First-principles data

| Formula | Space group | Case | Method | Remark | V/N [Å³/atom] | observed |
|---|---|---|---|---|---|---|
| WNi4Al3 | I4/mmm | uniaxially strained by -1% along [001] | r²SCAN+rVV10 | - | 12 | - |
| VPt7 | Fm-3m | 4 GPa | optPBE-vdW | - | 15 | - |
| Ta8In | I4/mmm | - | MACE-MPA-0 (machine-learned potential) | - | 19 | - |
| dicadmium stannate (Cd2SnO4) | Fddd | - | GGA-PBEsol | - | 14 | Cd2SnO4 (Pbam): volume = 12.51 Å³/atom (diffraction) |
| MgZrPdAg | F-43m | - | vdW-DF-cx | - | 18 | - |
| BaMg2LaFe | P4/mmm | ordered variant in P4/mmm | GGA-PBEsol | - | 27 | - |
| Ta3Co5 | Cmmm | - | MACE-MPA-0 (machine-learned potential) | - | 13 | - |
| Pd3Se4 | Fd-3m | - | BEEF-vdW | - | 22 | - |
| SrPtP6 | C2/m | - | PET-OMat-S (machine-learned potential) | - | 22 | - |
| Ru2MoCrN4 | P-6m2 | - | SevenNet-l3i5 (machine-learned potential) | - | 10 | - |
| InGa2BP4 | P-4m2 | - | r²SCAN | - | 19 | - |
| molybdenum monoboride (MoB) | I4_1/amd | - | PET-OMat-S (machine-learned potential) | - | 10 | volume = 10.23 Å³/atom (diffraction) |
| Cu3IrCd8 | Pm-3m | - | optB86b-vdW | - | 21 | - |
| 4H-zinc(II) sulfide | - | - | GGA-PBEsol | - | 19 | volume = 19.81 Å³/atom (4-layer polytype, diffraction) |
| CoVAl | I4mm | - | MACE-MPA-0 (machine-learned potential) | - | 12 | - |
| Mo3Si4Ge2 | C2 | - | GGA-PBEsol | - | 14 | - |
| Pt5Zn3 | Cmmm | uniaxially strained by -1% along [001] | GGA-PBEsol | - | 14 | - |
| TaPtTe5 | Cmcm | (010)-plane biaxial strain: -3% | rev-vdW-DF2 | - | 27 | - |
| YLu3Cu4C4 | Cmmm | - | r²SCAN | - | 15 | - |
| orthorhombic iron disilicide | - | (010)-plane biaxial strain: -3% | r²SCAN | - | 12 | unstrained FeSi2 (Cmce): volume = 12.54 Å³/atom (diffraction) |
| NbPdSi | Pnma | (001)-plane biaxial strain: +1% | HSE12 | - | 15 | - |
| NbRu3 | I4/mmm | -3.6% uniaxial strain along [001] | LDA | - | 14 | - |
| ZrHfCu | P4/nmm | - | GGA-PBEsol | - | 18 | - |
| CoMnO2F2 | Cmmm | - | r²SCAN+rVV10 | not the ground state | 11 | - |